crystal, space group, case, functional, remark, volume [Å3/atom], measured
Ba3ZrPb2O9, P-3m1, -, SevenNet-0+D3(BJ) (machine-learned potential), -, 16, -
MoN2Ta, P-3m1, -, PET-OMAD-S (machine-learned potential), -, 10, -
ZrHf2SSe5, P3m1, +0.5% uniaxial strain along [0001], r2SCAN+rVV10, -, 25, -
tetragonal Ruddlesden–Popper La4Ni3O10, -, (001) in-plane biaxial strain of +1.6%, PBEsol, -, 12, unstrained La4Ni3O10 (Cmce): volume 12.16 Å³/atom (diffraction)
ordered Ga0.75Al0.25N, P3m1, -, PBE, -, 11, -
CaBiO3, P21/c, -, PBEsol, -, 14, -
AlHf4N3, P6_3/mmc, -, LDA, -, 13, -
ordered Cd0.2Zn0.8O, R3m, -, PBE, -, 13, -
NbMoAs2, P-6m2, -, PET-OMat-S (machine-learned potential), -, 17, -
InPPt2, Pmn2_1, uniaxial strain ∥ [001]: -2%, PET-OMAD-S (machine-learned potential), -, 17, -
SnC2SiO8, Immm, -, MACE-MPA-0 (machine-learned potential), doubtful: it relaxed to a cell whose proportions differ from the given one's by over 8%, 11, -
GaAl2N3, Cm, Cm order with 44% unlike pairs, PET-OMat-S (machine-learned potential), -, 11, -
rutile VO2, P42/mnm, -, PBE, -, 10, volume 9.77 Å³/atom (diffraction)
AgAl2Cu, P-6m2, (0001) in-plane biaxial strain of -0.5%, EAM (force field), doubtful: it relaxed to a cell whose proportions differ from the given one's by over 8%, 16, -
RbGdTa2O7, P4/mmm, -, PBE+U, -, 16, -
2H-WSSe, P63mc, -, GFN1-xTB (tight binding), doubtful: it relaxed to a cell whose proportions differ from the given one's by over 8%, 18, -